According to DFT-PBE, β-Li2SO4 [P21/c] (remark: doubtful) has a directional harmonic mean hole mass ⟨1/mh*⟩⁻¹ of 6.707 mₑ.
At the DFT-PBE level, Cu3Au-type TaIr3 (111) (4.5 Å thick) shows a work function φ of 4.9 eV.
At the PBE+D3(BJ) level, AlSb [R-3m] shows a lattice constant a of 3.334 angstrom, a length of lattice vector c of 28.01 angstrom, a theoretical density of 5.497 g/cc, a mean distance to the closest neighbouring atom of 2.797 angstrom and a mean interlayer distance of 9.336 angstrom. Experimentally, AlSb (zincblende, F-43m) has a density of 4.29 g/cm³ (300 K).
According to PET-OMat-S (machine-learned potential), Mg6SiSn2 [Immm, orthorhombic] has an elastic Debye temperature θD of 354.0 K.
At the DFT-PBEsol level, the Cl_S defect in sulvanite-type copper tantalum sulfide (25% Cl doping) shows a lattice constant a of 5.451 angstrom, an average distance from the dopant site to its 4 nearest neighbors of 2.794 angstrom and a volume change per atom of 0.631 %.
At the DFT (LDA) level, the Cl_S defect (site 2 of 3) in Zn5S3Se2 [Cm, monoclinic] (on 1 of 9 sublattice sites) (remark: doubtful: it includes the strain energy of another functional's geometry) shows a substitution energy of 1.6 eV.
At the DFT-PBEsol level, a neutral Ge vacancy in ilmenite-type MgGeO3 [R-3] (40-atom cell) shows a mean outward relaxation of the nearest neighbours around the defect of 0.234 angstrom and a maximum change in position of a host atom of 0.303 angstrom.
At the LDA+U level, a nanosheet of CuSnO2 [P4mm, tetragonal] (3-layer-thick film) (remark: doubtful) shows a work function φ of 5.4 eV.
At the DFT-PBEsol level, Li2AuGa (110) [F-43m, cubic] (8.7 Å thick) shows a surface formation energy of 0.9 J m⁻².
According to DFT (LDA), Ga2PAs [Pm, monoclinic] has a lattice constant a of 6.743 angstrom, a unit-cell parameter b of 3.892 angstrom and a length of lattice vector c of 9.519 angstrom.
At the DFT-PBEsol level, MnP-type platinum silicide shows a formation energy per atom of -0.7 eV/atom. As measured, PtSi (Pnma) has a formation enthalpy of -120 kJ/mol, or -0.62 eV/atom (298.15 K).
At the DFT-PBEsol level, the neutral H_i defect in Mg3CdF8 [Pmmm, orthorhombic] (36-atom host supercell, chemical potentials taken from the elemental phases) shows an E_form of 2.1 eV.
At the RPBE level, Ga4Sb3Bi [P-4m2] shows a theoretical E_LUMO − E_HOMO of 0.000 eV.
According to DFT-HSE06, a nanosheet of chromium silicon telluride [R-3, rhombohedral] (1 monolayer) has a net spin moment of 0.6 μB/atom.
According to DFT-PBE, the neutral N_i defect in osmium [P63/mmc, hexagonal] (+1.5% biaxial strain in the (0001) plane, 36-atom supercell) has a density of states within about 0.4 eV of the Fermi energy of 0.584 states/eV per atom.
According to rev-vdW-DF2, a sheet of Ga4SeS3 [Cm] (2 layers) has a theoretical energy gap of 1.8 eV.